DFT results

compound & symmetry & case & experiment & method & remark & result \\
\hline
O$_6$Pb$_2$TiZr & #25 & biaxially strained by -2.25% in the (001) plane, cell otherwise fixed & - & DFT-PBEsol & doubtful & electron band mass 0.96 m₀ \\
FeNi$_2$ & #139 & - & - & SevenNet-0 (machine-learned potential) & - & ΔH$_f$ 0.00 eV per atom \\
AsGa$_2$InSb$_2$ & #119 & cell parameters taken from InGa$_2$PSb$_2$ & - & DFT-PBEsol & - & Hill-averaged shear modulus G$_H$ 27.37 GPa; Young's modulus (Voigt–Reuss–Hill average) 71.58 GPa; elastic tensor component C$_{11}$ 102.1 GPa; elastic tensor component C$_{12}$ 34.51 GPa; elastic tensor component C$_{13}$ 49.08 GPa; elastic tensor component C$_{33}$ 88.53 GPa \\
ZrSi5Ge6 & P3m1 & - & - & DFT-PBEsol & doubtful & density of states N(E) averaged over approximately E$_F$ ± 0.4 eV 0.263 states/eV per atom \\
rhombohedral BaO$_3$Ti & - & ε$_{biax}$ = +1.5% in the (0001) plane & unstrained BaO3Ti (R3m): volume 12.85 Å³/atom (diffraction) & DFT-PBE & - & atomic volume 14.1 A^3/atom \\
N$_3$Nb$_2$V & #187 & ε$_{biax}$ = +1.2% in the (0001) plane & - & DFT-r2SCAN & - & strain perpendicular to the (0001) plane -0.380 % \\
S$_3$Sb$_4$Se$_3$ & - & 2D sheet, strained -1% along both in-plane axes & - & DFT-PBE & doubtful & conduction band minimum below the vacuum level 4.45 eV \\
Cl$_2$CsRb & #164 & biaxially strained by +3% in the (0001) plane, cell otherwise fixed & - & GW (G0W0@PBE) & - & computed lowest direct band-gap energy E$_{dir}$ 7.527 eV \\
AlPb$_6$SnZr$_{10}$ & #162 & +0.75% uniaxial deformation along [11$\bar{2}$0] & - & MACE-MPA-0 (machine-learned potential) & - & E(ε) − E(0) 0.643 meV/atom; σ$_{uniaxial}$ (tensile > 0) 1.197 GPa \\
Mo2S3Te & P3m1 & - & - & rev-vdW-DF2 & - & computed E$_g$ 0.17 eV \\
MoCrO6 & Pm & - & - & PET-OMAD-S+D3(BJ) (machine-learned potential) & - & atomic volume 14.2 A^3/atom \\
AsGaInP & #156 & -2% uniaxial deformation along [0001] & - & DFT-PBE & - & frequency of the lowest Γ-point optical mode (negative values denote imaginary frequencies) 50.84 cm^-1 \\
PbSSeZn & #160 & - & - & vdW-DF-cx & - & frequency of the lowest Γ-point optical mode (negative values denote imaginary frequencies) 59.40 cm^-1 \\
Cl$_5$INa$_6$ & #65 & ε$_{biax}$ = +1.5% in the (001) plane & - & PET-MAD-S 1.6 (machine-learned potential) & - & E(ε) − E(0) 1.913 meV/atom; ⟨σ$_∥$⟩ (tension positive) 0.805 GPa \\
Bi$_4$Eu$_2$K$_4$Sn & #8 & - & - & PBE+U & - & a 19.78 angstrom; lattice constant b 11.44 angstrom; c-axis length 8.099 angstrom; angle between the a and c axes of the conventional cell 91.90 degrees \\
Ba2FeTaO6 & P4/mmm & - & - & rSCAN & not the ground state & magnetization M 0.48 Bohr magnetons per atom \\
half-Heusler PdSnZr & - & ε$_{biax}$ = +0.75% in the (111) plane & - & MACE-MPA-0 (machine-learned potential) & without LO-TO splitting & maximum zone-center phonon frequency (no LO-TO splitting) 175 cm^-1 \\
GeS$_2$Se$_2$Si & #5 & C2 site ordering, fraction of unlike pairs = 50% & - & rSCAN & - & electron band mass 0.51 m₀ \\
fluorite-type ScH2 & Fm-3m & +3% biaxial strain in the (001) plane & - & DFT (LDA) & without LO-TO splitting & maximum zone-center phonon frequency (no LO-TO splitting) 1209 cm^-1 \\
GeSn & #186 & - & - & GFN1-xTB (tight binding) & without LO-TO splitting & maximum zone-center phonon frequency (no LO-TO splitting) 235 cm^-1 \\
YPd3 & Pm-3m & on the lattice of YAl3 & - & DFT-PBEsol & - & average nearest-neighbor distance 2.985 angstrom; average of the 12 shortest interatomic distances from the Pd site 2.985 angstrom \\
monoclinic Cu$_2$S$_3$Sn & - & ε$_{biax}$ = -1.6% in the (100) plane & unstrained Cu2S3Sn (Cc): volume 20.11 Å³/atom (diffraction) & PBE+D3 & - & atomic volume 19.8 A^3/atom \\
AgCuGa$_2$Se$_4$ & #82 & ε$_{biax}$ = +1% in the (001) plane & - & SevenNet-l3i5 (machine-learned potential) & - & atomic volume 24.4 A^3/atom \\
Nb$_2$Ru$_7$Ta$_5$ & #123 & ε$_{biax}$ = +3% in the (001) plane & - & DFT-PBEsol & - & atomic volume 15.9 A^3/atom \\